Simulation summary

Compound, Symmetry, System, Method, Remark, Result, experiment
Pt2NiAl3, #160, "neutral Pt monovacancy (next to 5 Al and 3 Ni), vs. pure elements, 24 atoms/cell", GGA-PBEsol, -, E_form 2.58 eV, -
ordered ScSe0.8S0.2, #71, "(010)-oriented surface, 5.3 Å thick film", GGA-PBEsol, -, density of states within about 0.2 eV of the Fermi energy 0.504 states/eV per atom, -
Hf3ZrS2Se6, Pm, -, HISS, -, calculated electronic band gap 1.49 eV, -
Y4Hf3O12, #2, -, r²SCAN, -, formation energy per atom -3.97 eV/atom, -
Ca4LaSe5, #139, "(100)-oriented surface, 8.3 Å thick film", r²SCAN, -, ⟨d_NN⟩ 2.885 angstrom; z_max − z_min of the slab's atomic positions 6.480 angstrom; minimum distance between any two atoms 2.824 angstrom, -
SrY2O4, #227, -, HSE, -, formation energy per atom -3.51 eV/atom, -
Ta5Si3, #69, "Co substitutional on Si (site 1 of 3), on 1 of 12 sublattice sites", HSE, doubtful, energy of substitution 2.46 eV, -
PtCu, #141, "(001)-oriented surface, 9.5 Å thick film", TM, -, density of states within about 0.2 eV of the Fermi energy 1.196 states/eV per atom, -
MgHf2Ni9, #123, "W substitutional on Hf, on 1 of 8 sublattice sites", DFT-LDA, doubtful: it includes the strain energy of another functional's geometry, energy of substitution 1.19 eV, -
HfTi2Ni2Si3, Pm, "neutral Hf-on-Ni antisite (3-fold site), 32-atom cell", BEEF-vdW, -, density of states within about 0.4 eV of the Fermi energy 0.725 states/eV per atom, -
Fe3In, #194, -, r²SCAN, -, unit-cell parameter a 5.496 angstrom; c-axis lattice parameter 4.320 angstrom, -
CoPt3, R-3m, "(11-20) surface, 5.4 Å film", MEAM (force field), -, surface energy per unit area 2.23 J m-2, -
BaZnGa, #194, "(11-20)-oriented surface, 6.5 Å thick film", r²SCAN, -, work function 2.92 eV, -
ZnGa2O4, #74, "neutral Ga antisite on the Zn site, vs. pure elements, 28 atoms/cell", GGA-PBEsol, -, E_form 0.16 eV, -
Au5CuSn6, #162, "(10-10)-oriented surface, 19.3 Å thick film", SevenNet-0 (machine-learned potential), -, surface energy per unit area 0.35 J m-2, -
HfTaNb2C4, #160, "(11-20)-oriented surface, 4.8 Å thick film", HSE, -, work function 3.85 eV, -
TaAu5, #12, -, SCAN+rVV10, doubtful: it includes the strain energy of another functional's geometry, formation energy per atom -0.04 eV/atom, -
RbNbI6, #148, -, sX-LDA, -, calculated electronic band gap 0.97 eV, -
ZrSHBr, R3m, "sheet, 4 layers", r2SCAN+D3(BJ), doubtful, E_vac − E_VBM 6.99 eV, -
Co2Pt, #62, "(100)-oriented surface, 5.1 Å thick film", r²SCAN, -, density of states within about 0.2 eV of the Fermi energy 0.770 states/eV per atom; spin polarization near the Fermi level -60.58 %; largest local magnetic moment (spin contribution) 2.182 μ_B, -
Ce2Si7, #65, -, r²SCAN, -, unit-cell parameter a 7.057 angstrom; unit cell dimension b 9.910 angstrom; c-axis lattice parameter 4.441 angstrom, "a = 7.089, b = 9.964, c = 4.487 Å (on the paper's own axes)"
C14 NbCo2, -, "Ta substitutional on Nb, on 1 of 12 sublattice sites", r²SCAN, -, unit-cell parameter a 4.791 angstrom; c-axis lattice parameter 7.892 angstrom; average distance from the impurity site to the 16 nearest atoms 2.843 angstrom; ΔV_atom/V_atom -0.155 %, -
UAsTe, #129, "(100)-oriented surface, 6.1 Å thick film", PBEsol+SOC, -, magnetization M 0.67 μB per atom, -
AlN, #216, "Co substitutional on Al, on 1 of 27 sublattice sites", GGA-PBEsol, -, total spin magnetic moment of the cell 4 μ_B; largest local magnetic moment (spin contribution) 2.525 μ_B, -
Pt5Al, #12, "(100)-oriented surface, 17.2 Å thick film", r2SCAN+SOC, -, work function 5.36 eV, -
Mg2Cd4S2Te3Se, #5, -, r²SCAN, -, volume 24.3 Å³/atom, -
Pt2CuAl, #123, "Rh substitutional on Cu, on 1 of 8 sublattice sites", AM05, -, density of states within about 0.4 eV of the Fermi energy 0.357 states/eV per atom, -
Ta3TiC4, #139, "(100)-oriented surface, 6.6 Å thick film", r²SCAN, -, ⟨d_NN⟩ 2.144 angstrom; z_max − z_min of the slab's atomic positions 4.544 angstrom; minimum distance between any two atoms 2.067 angstrom, -
RhCu2In, #119, "(100)-oriented surface, 5.8 Å thick film", GAM, doubtful: it includes the strain energy of another functional's geometry, surface energy per unit area 1.37 J m-2, -
Sn6S2SeTe3, #12, "(010)-oriented surface, 12.9 Å thick film", HSE, -, EA 3.67 eV, -
BaTeSe2, P4mm, "Rb substituting for Ba, 1 in 8", r²SCAN, -, density of states within about 0.4 eV of the Fermi energy 0.253 states/eV per atom, -
ordered In0.5Al0.5P0.875As0.125, #3, "S substitutional on P (site 3 of 5), on 1 of 14 sublattice sites", r²SCAN, -, unit-cell parameter a 5.690 angstrom; unit cell dimension b 5.763 angstrom; c-axis lattice parameter 11.36 angstrom; average distance from the impurity site to the 4 nearest atoms 2.541 angstrom; ΔV_atom/V_atom 0.194 %, -